Calculated properties

Formula; Space group; Case; lab value; Method; Theoretical direct gap Eg,dir [eV]
WMoO6; Pmn21; sheet, 2 layers; -; HSE06@PBE; 3.603
skippenite (Bi2Se2Te); -; ultrathin sheet, 1 ML; bulk Bi2Se2Te (alloy, R-3m): band gap = 0.25 eV (ARPES at 10-80 K); r²SCAN+D3(BJ); 1.652